| formula | symmetry | system | theory | remark | result | experiment |
|---|---|---|---|---|---|---|
| B<sub>6</sub>NSb<sub>5</sub> | P3m1 | - | PBE | - | computed band-gap energy 0.00 eV | - |
| molybdenum tin telluride (Mo<sub>3</sub>SnTe<sub>8</sub>) | - | nanosheet, biaxial in-plane strain ε = +1.2% | LDA | doubtful | work function φ 4.79 eV | - |
| ordered Hf<sub>0.5</sub>Zr<sub>0.5</sub>N | P4/mmm | P = 9 GPa | PBEsol | - | lowest zone-centre optic mode frequency (negative when imaginary) 183.3 1/cm | - |
| cadmium iodide (CdI<sub>2</sub>) | R-3m | - | optB86b-vdW | doubtful: it includes the strain energy of another functional's geometry | formation energy from the elements -0.90 eV atom⁻¹ | CdI2 (CdI2 type, P-3m1): formation enthalpy -48 kcal/mol (298 K) |
| moganite (silica) | C2/c | uniaxial [001] strain of +1% | PBEsol | - | strain energy -0.003 meV per atom; uniaxial tensile stress (negative in compression) 0.517 GPa | - |
| ordered Ge<sub>1.5</sub>Sn<sub>1.5</sub>N<sub>4</sub> | P-6 | - | PET-OMAD-S (machine-learned potential) | - | elastic constant C<sub>44</sub> 47.84 GPa; VRH Poisson's ratio 0.241; Vickers hardness predicted by an empirical model 7.674 GPa; longitudinal wave velocity of the polycrystalline aggregate 5.077 km/s; S-wave velocity of the polycrystalline material 2.967 km/s; θ<sub>D</sub> from the mean sound velocity 405.5 K | - |
| barium titanium tin oxide (Ba<sub>2</sub>TiSnO<sub>6</sub>) | P4/mmm | +3% (001) biaxial strain | MACE-MPA-0+D3(BJ) (machine-learned potential) | - | strain energy 20.78 meV per atom; average in-plane stress (tensile positive) 7.668 GPa | - |
| ZrO2 | Pca21 | +2.4% uniaxial strain along [001] | PBE | - | computed band-gap energy 3.83 eV | unstrained ZrO2 (P21/c): band gap 5.5 eV |
| ordered CuGa<sub>0.25</sub>Al<sub>1.75</sub> | R3m | - | r2SCAN | - | density of states within about 0.4 eV of the Fermi energy 0.265 states/eV per atom | - |
| MgZr4O8 | R-3m | on the lattice of MgTi4O8 | PBEsol | - | mean nearest-neighbor separation 2.046 Å; avg. NN distance at the Zr site (6 neighbors) 2.086 Å | - |
| GaSbCl<sub>3</sub>I<sub>3</sub> | P3 | - | MACE-MPA-0+D3(BJ) (machine-learned potential) | - | volume per atom 34.6 Å3/atom | - |
| ordered Ge<sub>0.25</sub>Si<sub>0.75</sub> | Cm | - | PET-OMAD-S (machine-learned potential) | - | volume per atom 20.6 Å3/atom | - |
| CoPt2NiSi4 | Pm | - | MACE-MPA-0 (machine-learned potential) | - | lowest zone-centre optic mode frequency (negative when imaginary) 67.81 1/cm | - |
| WFeS3Se | P3m1, #156 | at p = 1.5 GPa | rev-vdW-DF2 | - | volume change -2.895 % | - |
| magnesium cadmium zinc oxide (Mg<sub>2</sub>CdZn<sub>3</sub>O<sub>6</sub>) | Cm | under uniaxial strain of -2.25% in the [001] direction, other dimensions fixed | r2SCAN | - | static dielectric constant 7.8 | - |
| silver copper oxide (AgCu<sub>7</sub>O<sub>4</sub>) | P2/m | - | MACE-MPA-0+D3(BJ) (machine-learned potential) | - | formation energy from the elements -0.38 eV atom⁻¹ | - |